How well do first-principles methods describe Ti2CS (P63/mmc)?

### Shear modulus
| source | value | notes |
|---|---|---|
| expt. | 125 GPa | 211 MAX phase |
| GGA-PBE | 133 GPa | calculated |
| r²SCAN0 | 143 GPa | calculated |
| BEEF-vdW | 132 GPa | calculated |
| rev-vdW-DF2 | 139 GPa | calculated |
| PBE0 | 140 GPa | calculated |
| GGA-PBEsol | 145 GPa | calculated |
| r²SCAN+D4 | 144 GPa | calculated |
| HSE06 hybrid DFT | 147 GPa | calculated |
| r2SCAN meta-GGA | 141 GPa | calculated |
| vdW-DF2 | 112 GPa | calculated |
| HSE06+D3 | 165 GPa | calculated |
| BLYP | 118 GPa | calculated |
| r²SCAN+D3 | 147 GPa | calculated |
| LAK | 138 GPa | calculated |

### Volume
| source | value | notes |
|---|---|---|
| expt. | 12.49 Å³/atom | diffraction |
| DFT-LDA | 11.85 Å³/atom | calculated |
| GGA-PBEsol | 12.09 Å³/atom | calculated |
| HSE06 hybrid DFT | 12.2 Å³/atom | calculated |
| r2SCAN meta-GGA | 12.46 Å³/atom | calculated |
| HSEsol | 11.94 Å³/atom | calculated |
| PBE+D3 | 12.06 Å³/atom | calculated |
| PBE0 | 12.19 Å³/atom | calculated |
| OFR2 | 12.31 Å³/atom | calculated |
| vdW-DF-cx | 12.2 Å³/atom | calculated |
| RPBE | 12.78 Å³/atom | calculated |
| PET-OMAD-S (machine-learned potential) | 12.08 Å³/atom | calculated |
| PW91 | 12.54 Å³/atom | calculated |
| GGA-PBE | 12.51 Å³/atom | calculated |
| r²SCAN, at 300 K with vibrations | 12.59 Å³/atom | calculated |

### Lattice constant a
| source | value | notes |
|---|---|---|
| expt. | 3.205 Å | 300 K, powder XRD |
| expt. | 3.204 Å | hexagonal 211 MAX phase, ceramic |
| r²SCANh | 3.192 Å | calculated |
| B3LYP | 3.222 Å | calculated |
| HSEsol | 3.153 Å | calculated |
| r²SCAN+D4 | 3.194 Å | calculated |
| SCAN | 3.195 Å | calculated |
| GGA-PBE | 3.203 Å | calculated |
| PBE0 | 3.176 Å | calculated |
| vdW-DF-cx | 3.175 Å | calculated |
| HSE06 hybrid DFT | 3.176 Å | calculated |
| revTPSS | 3.186 Å | calculated |
| GGA-PBEsol | 3.166 Å | calculated |
| optB86b-vdW | 3.187 Å | calculated |
| DFT-LDA | 3.141 Å | calculated |
| r2SCAN meta-GGA | 3.205 Å | calculated |

### Young's modulus
| source | value | notes |
|---|---|---|
| expt. | 290 GPa | 211 MAX phase |
| revPBE | 308 GPa | calculated |
| OFR2 | 338 GPa | calculated |
| PBE0 | 341 GPa | calculated |
| BLYP | 284 GPa | calculated |
| vdW-DF-cx | 344 GPa | calculated |
| vdW-DF3-opt2 | 338 GPa | calculated |
| r2SCAN meta-GGA | 338 GPa | calculated |
| HSE06+D3 | 396 GPa | calculated |
| revPBE+D3 | 370 GPa | calculated |
| GGA-PBE | 321 GPa | calculated |
| DFT-LDA | 369 GPa | calculated |
| r²SCAN+D4 | 346 GPa | calculated |
| GGA-PBEsol | 350 GPa | calculated |
| HSE06 hybrid DFT | 355 GPa | calculated |

### Debye temperature
| source | value | notes |
|---|---|---|
| expt. | 745 K | hexagonal 211 MAX phase, ceramic, 300 K, from elastic constants, ultrasonic time-of-flight |
| expt. | 765 K | hexagonal 211 MAX phase, ceramic, calorimetric, specific heat |
| expt. | 611 K | 211 MAX phase, calorimetric |
| PBE0 | 777 K | calculated |
| DFT-LDA | 803 K | calculated |
| BEEF-vdW | 755 K | calculated |
| HSEsol | 814 K | calculated |
| HSE06+D3 | 835 K | calculated |
| optB88-vdW | 758 K | calculated |
| SCAN | 784 K | calculated |
| GGA-PBE | 758 K | calculated |
| revPBE | 745 K | calculated |
| optB86b-vdW | 772 K | calculated |
| GGA-PBEsol | 786 K | calculated |
| HSE06 hybrid DFT | 795 K | calculated |
| vdW-DF-cx | 781 K | calculated |
| rVV10 | 742 K | calculated |

### Density
| source | value | notes |
|---|---|---|
| expt. | 4.62 g/cm³ | 211 MAX phase |
| expt. | 4.6 g/cm³ | 211 MAX phase |
| expt. | 4.644 g/cm³ | Ti4C2S2 type, hexagonal, 298 K, theoretical density from lattice constants |
| r²SCAN+rVV10 | 4.69 g/cm³ | calculated |
| r2SCAN meta-GGA | 4.66 g/cm³ | calculated |
| GGA-PBEsol | 4.801 g/cm³ | calculated |
| GGA-PBE | 4.637 g/cm³ | calculated |